| Formula | Space group | Case | experiment | Theory | Lattice constant a [Å] | Lattice constant b [Å] | c-axis length [Å] | Mass per unit volume [g/cm³] | Average nearest-neighbor distance [Å] | Minimum first-shell distance around Pt [Å] |
|---|---|---|---|---|---|---|---|---|---|---|
| orthorhombic Sc2Pt3Si2 | Pbam, no. 55 | +1.5% biaxial strain in the (010) plane | Sc2Pt3Si2 (Pbam): a = 6.349, b = 8.68, c = 4.032 Å (298 K, diffraction, on the paper's own axes) | PBE | 6.511 | 8.654 | 4.128 | 10.44 | 2.549 | 2.412 |